DFT results

Within HSE, the (0001) surface plane of Sc4IrNi2 [R-3m] (14.4 Å film) is found to have a vacuum work function of 2.7 eV. In2Ga2B4AsP7 [P1] was studied in r²SCANh, where its calculated VBM–CBM gap equals 1.1 eV. Within MACE-MPA-0 (machine-learned potential), a substitutional Al impurity at the Zn site in Ca3Pt7Zn2 [C2/m] (1 in 6) is found to have a substitution energy E_sub of -0.9 eV. Within MS1, the (110) surface plane of Ir4Rh5 [I4/mmm] (11.4 Å film) is found to have a vacuum work function of 5.5 eV. Within GGA-PBEsol, tetragonal spinel ZnV2O4 is found to have a D(E) averaged from about 0.4 eV below to about 0.4 eV above EF of 0.614 states/eV per atom and a largest atomic spin magnetic moment of 1.342 μB. As measured, ZnV2O4 (I41/amd) has an ordered moment of 0.65 μB (for V, 1.8 K, neutron powder diffraction). Within GGA-PBEsol, a neutral vacant O site (site 1 of 2) in Ca2VO3 [Immm] (36-atom cell) is found to have a calculated widest DOS gap near the Fermi level EF of 0.809 eV and a calculated energy gap between occupied and unoccupied states of 0.809 eV. Within AM05, the (100) surface plane of PbSn4S5 [I4] (4.6 Å film) is found to have an electron affinity of 3.9 eV. The (110) surface plane of MoCoGa [F-43m] (5.9 Å film) was studied in WC, where its vacuum work function equals 4.5 eV. Within GGA-PBEsol, a substitutional Cl impurity at the Te site (site 2 of 2) in scandium monotelluride (ScTe) [P6_3/mmc] (1 in 16) is found to have a substitution energy E_sub of 0.5 eV. Within PET-OMat-S (machine-learned potential), Zr2WCrMo2 [C2/m] is found to have a Hill shear modulus of 61.07 GPa, a Hill-averaged Young's modulus of 165.2 GPa, a highest zone-center phonon frequency of the computed cell of 314.2 cm⁻¹, an E_mix (ref. Zr2WMo3 and Zr2WCr3, both R-3m) of 6.776 meV atom⁻¹, a ν_VRH of 0.353 and a polycrystalline longitudinal sound velocity of 5.297 km s⁻¹. The (110) surface plane of gallium orthotantalate (GaTaO4) [C2/m] (3.6 Å film) was studied in MS-PBEl, where its ionisation energy equals 7.3 eV. Within DD-PBE0, BaSrCa2Sb2O [Imm2] is found to have a calculated VBM–CBM gap of 1.4 eV.